According to r²SCAN, RbAlF$_4$ (rubidium tetrafluoroaluminate) (space group P4/mbm) has a modulus of elasticity in shear of 37 GPa and a Young's modulus of 89 GPa.
At the GGA-PBE level, La$_2$CuAu$_2$ (space group P4/mbm) shows a formation energy of -0.55 eV atom⁻¹.
According to G0W0 with the Bethe-Salpeter equation (from r²SCAN), Rb2CaH4 (space group I4/mmm) has a theoretical optical band gap (G0W0-BSE) of 5.10 eV, an energy of the lowest-lying direct excitonic state at the G₀W₀+BSE level of 5.10 eV and a theoretical exciton binding energy included in the optical gap of 1.05 eV.
At the HSE level, Li$_5$CuS$_3$ (space group P4/nmm) shows a theoretical min. direct gap of 3.05 eV.
At the r²SCAN+U level, MnUO$_4$ (manganese monouranate) (space group Imma) shows a maximum magnetic moment on an individual atom of 4.12 μ_B, a μ_0M_s of 0.74 T and an energetic preference for ferromagnetism over the lowest-lying alternative ordering of 6 meV per magnetic atom.
According to r²SCAN, Sc$_2$HfZr$_2$Pt$_5$ (space group Cmcm) has a mass per unit volume of 12.58 g/cm³, a cohesive energy E$_c$ of 6.66 eV atom⁻¹ and a DOS(E$_F$) of 0.63 per eV per atom.
At the optB86b-vdW level, Mg2InAsI4 (space group P3m1) shows a formation energy of -0.75 eV atom⁻¹.
According to r²SCAN, Na2CuCdF7 (space group Imma) has a formation energy of -2.40 eV atom⁻¹.
At the HSE level, Tl2TiBr6 (space group P4/mnc) shows a theoretical band-gap energy of 2.36 eV.
At the HSE level, Tl$_2$Pb$_2$Te$_3$ (space group I2$_1$3) shows a theoretical min. direct gap of 1.09 eV.
At the r²SCAN level, CsAgCrTe$_2$ (space group Cccm) shows a maximum magnetic moment on an individual atom of 3.61 μ_B, a μ_0M_s of 0.00 T and an energetic preference for ferromagnetism over the lowest-lying alternative ordering of -18 meV per magnetic atom.
At the r²SCAN+U level, LiFeSiO4 (space group Pc) shows a mass per unit volume of 3.00 g/cm³ and an energy above the lowest-energy combination of other phases of 48 meV atom⁻¹.
At the r²SCAN level, LiRh (space group Pm-3m) shows a mass per unit volume of 7.57 g/cm³, a cohesive energy E$_c$ of 3.43 eV atom⁻¹ and a DOS(E$_F$) of 0.889 per eV per atom.
According to TASK, YF$_3$ (yttrium(III) fluoride) (space group P6$_3$/mmc) has a theoretical TASK lowest direct band gap minus fundamental band gap of 0.11 eV.
At the r²SCAN level, Zr$_6$Fe$_8$Co$_{14}$Al (space group Fm-3m) shows a mass per unit volume of 7.79 g/cm³, an energy above the lowest-energy combination of other phases of 93 meV atom⁻¹, a cohesive energy E$_c$ of 5.07 eV atom⁻¹ and a DOS(E$_F$) of 0.84 per eV per atom.
According to HSE, RbOsCl$_6$ (space group R-3) has a net magnetization of 0.00 Bohr magnetons per atom.
At the r²SCAN level, BaCu$_2$P$_4$ (space group I4/mmm) shows a net magnetization of 0.00 Bohr magnetons per atom.
According to r²SCAN+rVV10, Be$_2$C (diberyllium carbide) (space group Fm-3m) has a mass per unit volume of 2.48 g/cm³ and a cohesive energy E$_c$ of 5.46 eV atom⁻¹. Experiment gives it a density of 2.42 g/cm³ and a cohesive energy of 5.12 eV per atom (cubic, atomization energy from thermochemical data at 298 K).
According to PBEsol+DMFT at 600 K, Cs$_2$MnCl$_5$ (space group Pnma) (double counting: following, kelvin: 600) has a share of the density of states projected onto magnetic ions at the poorer edge of that gap of 41 %.
According to r²SCAN, Mg2VB6 (space group R-3m) has a modulus of elasticity in shear of 168 GPa and a Young's modulus of 382 GPa.
According to r²SCAN+rVV10, TlCuS (space group P4/nmm) has a modulus of elasticity in shear of 12 GPa and a Young's modulus of 33 GPa.
At the r²SCAN level, Fe$_2$CoN (space group C222$_1$) shows a formation energy of 0.02 eV atom⁻¹.
According to r²SCAN, (C$_4$H$_8$O$_2$)(Br$_2$) (space group C2/m) has a net magnetization of 0.00 Bohr magnetons per atom.
According to r²SCAN+rVV10, Na$_4$BaBi$_2$ (space group R-3m) has a mean atomic volume of 32.6 Å^3/atom.
At the an optimally tuned hybrid with spin-orbit coupling level, Th$_2$O$_3$Se (space group P4/nmm) shows a theoretical band-gap energy of 2.33 eV.
According to r²SCAN+U, Na2CoF6 (space group P-31m) has a theoretical min. direct gap of 2.19 eV.
At the PBE+U level, CsVF3 (space group P63/mmc) shows a maximum magnetic moment on an individual atom of 2.23 μ_B, a μ_0M_s of 0.00 T and an energetic preference for ferromagnetism over the lowest-lying alternative ordering of -91 meV per magnetic atom.
At the r²SCAN level, CaCo$_3$O$_5$ (space group Cmcm) shows a formation energy of -1.67 eV atom⁻¹.
According to GGA-PBE, Zr$_2$ZnGa$_7$ (space group Imm2) (no spin) has a mass per unit volume of 6.80 g/cm³, a cohesive energy E$_c$ of 3.55 eV atom⁻¹ and a DOS(E$_F$) of 0.31 per eV per atom.
According to r²SCAN+U, Li$_4$Fe$_3$AlO$_8$ (space group R-3m) has a mean atomic volume of 8.8 Å^3/atom.
At the r²SCAN+U level, Co$_3$TeCl$_4$ (space group I2$_1$2$_1$2$_1$) shows a theoretical min. direct gap of 2.37 eV.
According to r²SCAN, TiAl$_2$ (space group P4/nmm) has a mean atomic volume of 15.7 Å^3/atom. Measurements on TiAl2 (Cmmm) find a volume of 16.09 Å³/atom (diffraction).